When Ir8Ni (space group I4/mmm) (+2% isotropic strain within the (110) plane) is calculated with DFT-r2SCAN, the volume is 14.3 Å³ per atom.
When Pd6Ag2B (space group Fm-3m) is calculated with mBEEF, the volume is 14.6 Å³ per atom.
We ran PET-MAD-S 1.6 (machine-learned potential) on PbHg2SnS4 (space group Pmmm) and found that its volume is 23.3 Å³ per atom.
We ran DFT-PBEsol on KCdFBrCl (space group Pm) (Pm-ordered, unlike-pair fraction 57%) and found that its volume is 26.7 Å³ per atom.
When ordered FeAl1.5Ga0.5 (space group Fd-3m) is calculated with HISS, the volume is 13.0 Å³ per atom.
When S (Fddd) at ambient pressure is measured, the volume is 25.78 Å³/atom (diffraction). When sulphur (space group P2_1/c) (at 3 GPa) is calculated with MACE-MPA-0+D3(BJ) (machine-learned potential), the volume is 22.3 Å³ per atom.
We ran vdW-DF3-opt2 on Ge3SeTe2 (space group P3m1) and found that its volume is 25.8 Å³ per atom.
Experimentally, AgCuS (Cmcm) has a volume of 18.00 Å³/atom (diffraction). We ran DFT-PBEsol on AgCuS (space group Cmcm) and found that its volume is 17.6 Å³ per atom.